Formula; Space group; System; Theory; Remark; Result; observed
LaHgSbS; R-3m; -3.6% biaxial strain in the (0001) plane, other dimensions held; DFT (r2SCAN); -; "mean distance to the nearest neighbour 2.781 Å; shortest distance from S to its first shell of neighbours 2.770 Å; longest distance from S to its first shell of neighbours 2.905 Å"; -
Au1 Mn1 S2; P2/c; -; PET-OMat-S (machine-learned potential); -; lowest optical phonon at the zone centre (negative if imaginary) 50.00 cm⁻¹; -
Ag1 Al5 Ba1 Ni1; C2/m; -0.75% uniaxial strain parallel to [010]; PET-MAD-S 1.6 (machine-learned potential); -; "energy relative to the unstrained cell 0.415 meV/atom; uniaxial stress, positive in tension -0.921 GPa"; -
Cs3 O4 Sb1; Imm2; -; HSE06+BSE; -; "binding energy of the lowest direct exciton 1.654 eV; energy of the lowest bright exciton 3.351 eV; refractive index at 589 nm with excitons 1.813"; -
C₁₈H₁₀Cl₂O₂S₂; P1̄; pressurized to 3 GPa; mBJ; -; calculated smallest direct gap 1.645 eV; C18H10Cl2O2S2 (P-1) at ambient pressure: optical gap 2.08 eV (295 K, optical spectroscopy)
copper cobalt tin sulfide; Fmm2; -3% uniaxial strain parallel to [010]; MACE-MPA-0 (machine-learned potential); -; volume 19.3 Å³ per atom; unstrained Cu2CoSnS4 (I-42m): volume 19.63 Å³/atom (diffraction)
iron(III) iodide; P6₃/mcm; same cell size and shape as RuI₃; r²SCAN+rVV10; -; magnetic moment 1.24 μB per atom; -
Ga5 Te6; C2/m; -; DFT-PBEsol; -; volume 25.4 Å³ per atom; -
Bi1 Cu1 Hf2 N4; Cmcm; -; GAM; doubtful: it includes the strain energy of another functional's geometry; formation energy -0.09 eV per atom; -
Al1 As3 Ga1 In1; P3m1; -; PET-MAD-S 1.6 (machine-learned potential); -; lowest optical phonon at the zone centre (negative if imaginary) 48.51 cm⁻¹; -
rubidium hexafluoroiridate(V); R3̄m; -; LMBJ; -; largest spin moment on one atom 1.603 μB; -
Be1 Hg2 Se5 Zn2; R3m; -; hybrid DFT (HSE06); -; calculated smallest direct gap 0.866 eV; -
B6 V5; Cmmm; biaxial ε∥ = -1.2%, (001) plane; TM; -; calculated band gap 0.00 eV; -
β-manganese pyrovanadate; C2/m; biaxial ε∥ = -2.4%, (001) plane; GAM; -; largest spin moment on one atom 4.496 μB; unstrained Mn2V2O7 (alpha, triclinic, P-1): ordered moment 5.19 μB (single crystal, for Mn, 4 K, single-crystal neutron diffraction refinement)
Al1 Ga6 N6 Sb1; R3m; -; PET-MAD-S 1.6 (machine-learned potential); -; volume 13.5 Å³ per atom; -
silver pyrosilicate; P2/c; -; GW (G0W0@PBEsol); -; "refractive index at 589 nm 2.462; refractive index at 193 nm 2.012; extinction coefficient at 193 nm 0.839"; -
Co1 Rh1 Si1 Ti1; Cmmm; -; WC; -; density of states within about 0.4 eV of the Fermi level 0.668 states/eV per atom; -
Hg3MgSTe3; R3m; -; DFT (r2SCAN); -; bulk modulus 42 GPa; -
Co2 Fe5 Ni1; Cmm2; -; SOGGA; -; magnetic moment 2.01 μB per atom; -
C₁₃H₁₂N₂O₂; P1̄; biaxial ε∥ = +2.4%, (001) plane; HSE06+D3; -; "lattice constant a 6.796 Å; lattice constant b 9.193 Å; lattice constant c 10.43 Å; density 1.340 g/cm³; mean distance to the nearest neighbour 1.149 Å; shortest distance from C to its first shell of neighbours 1.081 Å"; C13H12N2O2 (P-1): a = 6.737, b = 9.515, c = 10.495 Å (single crystal, 298 K, single-crystal X-ray diffraction, on the paper's own axes)
Ag1 Fe2 S4; Fd3̄m; -; SevenNet-0 (machine-learned potential); not the ground state; "longitudinal speed of sound in a polycrystal 5.255 km/s; transverse speed of sound in a polycrystal 2.117 km/s; elastic Debye temperature 276.2 K"; -
Rh3 Y2 Zr2; R3̄m; biaxial ε∥ = -0.5%, (0001) plane; DFT-PBEsol; -; calculated band gap 0.00 eV; -
Fe1 Ir1 Ta2 V4; Pm; +1% uniaxial strain parallel to [010]; PET-OMat-S (machine-learned potential); -; volume 14.5 Å³ per atom; -
Hf5 W1 Zn2; I4/mmm; -; DFT (r2SCAN); doubtful: the cell is unstable against strain in DFT; "elastic constant C11 193.8 GPa; elastic constant C12 91.51 GPa; elastic constant C13 113.0 GPa; elastic constant C33 135.8 GPa; elastic constant C44 88.09 GPa"; -
Hf3Ru2Ni; P4/mmm; -; MS0; -; calculated band gap 0.00 eV; -
In2 O6 Sr3; I4/mmm; -; DFT (r2SCAN); -; median energy of the optical transitions 8.178 eV; -
Ba1 Cu2 O2; I4₁/amd; biaxial ε∥ = +2%, (001) plane; DFT-PBEsol; -; volume 16.5 Å³ per atom; unstrained Ba1 Cu2 O2 (I41/amd): volume 16.48 Å³/atom (diffraction)
Ge1 Rh4 Sc2 Zn1; R3̄m; -; PET-OMat-S (machine-learned potential); -; formation energy -0.85 eV per atom; -
C14H9I; Pnma; at 6 GPa; rVV10; -; lowest optical phonon at the zone centre (negative if imaginary) 20.36 cm⁻¹; -
Co1 Fe1 Ni4; Pmmm; -; DFT (r2SCAN); -; formation energy -0.05 eV per atom; -
Pt2 Se8 Sn1 Zr1; P1; biaxial ε∥ = +2%, (001) plane; GW (G0W0@r²SCAN); -; calculated smallest direct gap 1.596 eV; -
tiemannite (mercury selenide); -; -; RPA@r²SCAN; -; formation energy -0.20 eV per atom; formation enthalpy -10.4 kcal/mol (298 K)